Q: What does r2SCAN give for B2 HfCo (Pm-3m) (no spin)?
A: The V/N is 15.3 A^3/atom.
Measurements on HfCo (Pm-3m) find a volume of 15.84 Å³/atom (diffraction).

Q: What does r2SCAN give for Chevrel phase CaMo6S8?
A: The V/N is 18.7 A^3/atom.

Task: estimate the r²SCAN+rVV10 result for Pb4Sn11MoTe16 (I4/mmm).
Answer: V/N 31.9 A^3/atom

Q: What does r2SCAN give for CoNi2 (Immm)?
A: The V/N is 10.6 A^3/atom.

Task: estimate the r2SCAN result for TiCu4 (Pnma).
Answer: V/N 12.3 A^3/atom

Task: estimate the r2SCAN result for LiScSi2O6 (C2/c).
Answer: V/N 11.0 A^3/atom
Experiment gives it a volume of 11.02 Å³/atom (diffraction).

Q: What does r²SCAN+rVV10 give for RbAuBi2 (Cmcm)?
A: The V/N is 34.7 A^3/atom.

Task: estimate the r2SCAN result for Ba3BiRu2O9 (C2/c).
Answer: V/N 15.1 A^3/atom
As measured, it has a volume of 15.02 Å³/atom (293 K, diffraction).

Task: estimate the r2SCAN result for ZrNi4Sn (F-43m).
Answer: V/N 13.5 A^3/atom

Task: estimate the r2SCAN result for Na3Ca2SbS6 (C2/m).
Answer: V/N 22.4 A^3/atom

Task: estimate the r²SCAN+rVV10 result for KDySe2 (R-3m).
Answer: V/N 28.4 A^3/atom

Q: What does r²SCAN+rVV10 give for orthorhombic CaTiO3 (Pnma)?
A: The V/N is 11.1 A^3/atom.
Experimentally, it has a volume of 11.18 Å³/atom (diffraction).

Q: What does r2SCAN give for lithium cyanide (Pnma)?
A: The V/N is 17.6 A^3/atom.
When it is measured, the volume is 17.69 Å³/atom (diffraction).

Task: estimate the r²SCAN+rVV10 result for CaGa4 (I4/mmm).
Answer: V/N 19.6 A^3/atom

Task: estimate the r²SCAN+rVV10 result for LaSeS5 (P1).
Answer: V/N 26.3 A^3/atom

Task: estimate the r2SCAN result for Co2Sn13 (P-1).
Answer: V/N 25.9 A^3/atom

Task: estimate the r2SCAN result for CaPtCu4 (Cmmm).
Answer: V/N 15.2 A^3/atom

Q: What does r2SCAN give for Hf5Al3N (P63/mcm)?
A: The V/N is 17.6 A^3/atom.

Task: estimate the r2SCAN result for GaAlN2 (Pmc21).
Answer: V/N 10.9 A^3/atom

Task: estimate the HSE06+D3 result for bismuth sulphide (Pnma).
Answer: V/N 23.6 A^3/atom
In experiments on it, the volume is 25.35 Å³/atom (diffraction).

Task: estimate the HSE06 result for NaLaScNbO6 (C2/m).
Answer: V/N 12.7 A^3/atom

Task: estimate the r2SCAN result for La3AgSn3 (C2/m).
Answer: V/N 29.8 A^3/atom

Q: What does r2SCAN give for AgCd2AlTe4 (I-42m)?
A: The V/N is 32.9 A^3/atom.

Q: What does HSE06 give for inverse spinel magnesium ferrite (Imma)?
A: The V/N is 10.4 A^3/atom.
Experimentally, MgFe2O4 (P4122) has a volume of 9.98 Å³/atom (diffraction).

Q: What does r2SCAN give for GdNiGa3Ge (I4mm)?
A: The V/N is 17.5 A^3/atom.

Q: What does r2SCAN give for Hf5MoSi4 (P4/m)?
A: The V/N is 17.2 A^3/atom.

Q: What does r2SCAN give for BaInIO6 (P312)?
A: The V/N is 16.1 A^3/atom.

Q: What does HSE06 give for Y3NbO7 (C2221)?
A: The V/N is 13.2 A^3/atom.

Q: What does r²SCAN+rVV10 give for Ta12CTe48 (P4) (without spin polarization)?
A: The V/N is 29.5 A^3/atom.

Task: estimate the optB86b-vdW result for Rb2Pt2Ge (Cccm) (without spin polarization).
Answer: V/N 25.5 A^3/atom

Q: What does r²SCAN+rVV10 give for BaLaCuS3 (Pnma)?
A: The V/N is 23.5 A^3/atom.

Task: estimate the r²SCANh result for ZnBe15Te8S8 (C2).
Answer: V/N 18.4 A^3/atom